Computed values

Zr6RuTe2 [P-62m] was studied in PBEsol+DMFT, where its calculated E_gap equals 0.00 eV.

Sc4PtIn3 [P4/mmm] was studied in r2SCAN+SOC, where its calculated E_gap equals 0.00 eV.

the Ge2Hf(0001) surface [P6222, no. 180] (21.0 Å thin film) was studied in HSE06, where its calculated E_gap equals 0.00 eV. Experimentally, bulk Ge2Hf (Cmcm) has a band gap of 0 eV (a metal, no gap).

Within HSE06, the (010) surface of Rb2LiVS4 [Fddd] (16.3 Å film) is found to have a calculated E_gap of 2.13 eV.

IrMg2Nb [F-43m, no. 216] was studied in r2SCAN+rVV10, where its calculated E_gap equals 0.57 eV.

Within HISS, the (010) surface of MgZn4Se4Te [Cm] (6.1 Å film) is found to have a calculated E_gap of 3.30 eV.

The (010) surface of LaO2 [C2/m] (8.2 Å film) was studied in MVS, where its calculated E_gap equals 3.31 eV.

AgAu4Ba2Sb3 [P-4m2, no. 115] was studied in PBEsol, where its calculated E_gap equals 0.00 eV.

the Ag3Au3Ga(10-11) surface [P63/m, no. 176] (7.6 Å thin film) was studied in HSE06, where its calculated E_gap equals 0.00 eV.

Within HISS+SOC, Cs2O2Pb [P-1, no. 2] is found to have a calculated E_gap of 2.99 eV.

A (001) film of Pb8Te (about 10 Å thick, with Sn for the outermost Pb) was studied in HSE06, where its calculated E_gap equals 0.00 eV.

Within r2SCAN, Ir7NiSn4 [C2/m] is found to have a calculated E_gap of 0.00 eV.

Within PBEsol, ordered GaP0.2As0.8 [Imm2, no. 44] is found to have a calculated E_gap of 0.66 eV. As measured, GaP0.2As0.8 (alloy, F-43m) has a band gap of 1.62 eV (300 K).

AgBaSbSe3 [P21/m, no. 11] was studied in optB88-vdW, where its calculated E_gap equals 0.76 eV.

the CrLiSe2(11-20) surface [P-3m1, no. 164] (10.9 Å thin film) was studied in HSE06, where its calculated E_gap equals 0.96 eV.

Within HSE06, the (100) surface of Rb2CrCl4 [I4/mmm] (5.0 Å film) is found to have a calculated E_gap of 2.73 eV.

the BaBi4Mg2Sr(100) surface [I4mm, no. 107] (6.9 Å thin film) was studied in SOGGA, where its calculated E_gap equals 0.00 eV.

the CdSe2Te2Zn3(11-20) surface [P3m1, no. 156] (4.2 Å thin film) was studied in HSE06, where its calculated E_gap equals 3.42 eV.

Within r2SCAN, the Au2Cu8Si(100) surface [C2/m, no. 12] (19.0 Å thin film) is found to have a calculated E_gap of 0.00 eV.

As2Hf2IrRh [P-4m2, no. 115] was studied in HSE06, where its calculated E_gap equals 0.72 eV.

the GeS2Sc3(001) surface [Immm, no. 71] (16.7 Å thin film) was studied in r2SCAN+SOC, where its calculated E_gap equals 0.00 eV.

Within HSE06, MgAuZn2 [I-4m2] is found to have a calculated E_gap of 0.00 eV.

Cd2KMg6P6Rb [Fmm2, no. 42] was studied in SCAN, where its calculated E_gap equals 1.54 eV.

A sheet of Se2Ti [R-3m, no. 166] (2 monolayers) was studied in rVV10, where its calculated E_gap equals 0.00 eV. As measured, Se2Ti (single layer, (1x1) normal phase, P-3m1) has a band gap of 0.1 eV (monolayer, film, 300 K, ARPES).